Calculated properties

r²SCAN gives Au2LuSn (Fm-3m) a theoretical band gap of 0.00 eV. HSE predicts that As4LaLu3 (Cmmm) has a theoretical band gap of 0.00 eV. DFT-LDA gives L12 Cu3Au (Pm-3m) a cell volume per atom of 12.4 Å³ per atom. When it is measured, the volume is 13.08 Å³/atom (diffraction). GW (G₀W₀@r2SCAN) gives TlSe-type GaInTe2 (+3% uniaxial strain along [100], other dimensions held) (remark: doubtful) a theoretical band gap of 0.55 eV. r²SCAN gives Al5Ga2P7 (R3m) (-1% uniaxial strain along [11-20]) a hole eff. mass (directional harmonic avg.) of 0.373 m0, a strain energy of 0.945 meV per atom and a uniaxial stress (tension positive) of -1.450 GPa. r²SCAN gives In3O6V (R3) (spins ferromagnetic) (remark: doubtful: it includes the strain energy of another functional's geometry) an E_form of -2.02 eV atom⁻¹. DFT-LDA predicts that As2CuLaNaNi (P-6m2) (-1.6% biaxial strain in the (0001) plane) has a density of states within about 0.4 eV of the Fermi energy of 0.512 states/eV per atom. PET-MAD-S 1.6 (machine-learned potential) gives Au2CuTe4Ti (I-42m) an E_form of -0.24 eV atom⁻¹. N12 gives B4Nb (Immm) a density of states within about 0.2 eV of the Fermi energy of 0.272 states/eV per atom. WC gives Al3Co4Ti (I4/mmm) (at 9 GPa) a theoretical band gap of 0.00 eV. rev-vdW-DF2 predicts that Hf2PtS6 (R-3) (at 2 GPa) has a theoretical band gap of 1.10 eV. WC gives C2HfTa (R-3m) (-3% biaxial strain in the (10-10) plane) a density of states within about 0.2 eV of the Fermi energy of 0.267 states/eV per atom and a ⟨v_F⟩ of 7.413 10⁵ m/s.